Computed values

Within DFT (PBE), Ca2TiSiO6 (Fm-3m) (+3% biaxial strain in the (001) plane) (remark: doubtful) is found to have an orientationally averaged effective hole mass (harmonic average) of 1.103 m₀.

Within PET-OMat-S (machine-learned potential), V2GeO4F2 (Pnma) (-2% biaxial strain in the (100) plane) is found to have a cell volume per atom of 12 Å³/atom. As measured, unstrained V2GeO4F2 (Pnma) has a volume of 11.33 Å³/atom (diffraction).

YGaAlN3 (C2/m) was studied in DFT (PBEsol), where its electron effective mass m* equals 0.50 m₀.

Within DFT (LDA), VO2 (Pmc2_1) (under biaxial strain of +4.5% in the (001) plane) (remark: not the ground state) is found to have a net magnetization of 0.0 Bohr magnetons per atom.

HfSiO4 (F222) was studied in WC (remark: doubtful: it includes the strain energy of another functional's geometry), where its heat of formation equals -3.0 eV/atom. Experiment gives HfSiO4 (hafnon (zircon structure), I41/amd) a formation enthalpy of -2050.6 kJ/mol (298 K, drop solution calorimetry).

4H-SiC was studied in DFT (LDA) (remark: without LO-TO splitting), where its highest-frequency Γ mode without LO–TO splitting equals 918 cm⁻¹. When SiC (3-layer polytype, F-43m) is measured, the highest zone-centre phonon is 795 cm⁻¹ (Raman).

AgInCl4 (C2/m) was studied in HSE06@PBE, where its calculated electronic band gap equals 3.3 eV.

TiNiGe2 (Pmn21) (-2.25% biaxial strain in the (001) plane) was studied in optB88-vdW, where its DOS within ~0.2 eV of EF equals 0.450 states/eV per atom.

Hg2STe (R3m) was studied in LAK, where its DOS within ~0.2 eV of EF equals 0.049 states/eV per atom.

Within DFT (PBE), CoCr2O4 (F-43m) is found to have a net magnetization of 0.9 Bohr magnetons per atom. In experiments on CoCr2O4 (spinel, Fd-3m), the saturation moment per atom is 0.0257 μB (4 K).

Within GW (G₀W₀@PBE), GeSi2 (Imm2) (under an applied pressure of 0.5 GPa) is found to have a calculated minimum direct band gap of 1.550 eV.

Within DFT (PBEsol), ordered Ba0.5Sr0.5TiO3 (P4/mmm) is found to have a cell volume per atom of 12 Å³/atom.

Gd4Ir3Ge8 (Pmm2) was studied in PBE+U, where its heat of formation equals -0.7 eV/atom.

MgCdZn3Te5 (R3m) was studied in PBE+D4, where its electron effective mass m* equals 0.09 m₀.

ordered TlInI0.5Cl0.5Br (P4mm) was studied in PW91, where its electron effective mass m* equals 0.20 m₀.

ZrCo6Ge3Si3 (P-6m2) (+1.6% biaxial strain in the (0001) plane) was studied in DFT (PBEsol), where its cell volume per atom equals 13 Å³/atom.